Crystal  Symmetry  System  experimental value  Functional  Remark  Calculated band gap [eV]
CaInP  P3m1, no. 156  -  -  BLYP+D3  -  0.39
CaZrP2  R-3m  -  -  LDA  -  0.00
Li3InAg2At6  P31m, no. 157  -  -  DD-RSH-CAM  -  3.60
Cu2Al  I4/mmm  -  -  HSE  -  0.00
CuAl2-type FeGe2  -  at p = 3 GPa  FeGe2 (I4/mcm) at ambient pressure: band gap = 0 eV (metallic, no gap)  AM05  -  0.00
Sn2Ge5C  Cmm2, no. 35  -0.8% isotropic strain within the (100) plane  -  rSCAN  -  0.00
AlGaN2  Cmmm, no. 65  -  -  LDA  -  3.06
InGaS2  Pmn21  -2.4% uniaxial strain along [010]  -  HSE  -  2.85
MoGeO2  R-3m, no. 166  ε_[11-20] = -2%, uniaxial  -  r²SCAN  -  0.00
PbSe2  I4/mcm  +1.5% uniaxial strain along [100], other dimensions held  -  sX-LDA  -  0.00
HgZnCdSe3  Cc, no. 9  ε_[010] = +1%, uniaxial  -  WC  doubtful: the gap is so narrow that the bands may be crossed or inverted  0.04
CdGeSe2  P4/mmm  -  -  HSE  -  0.00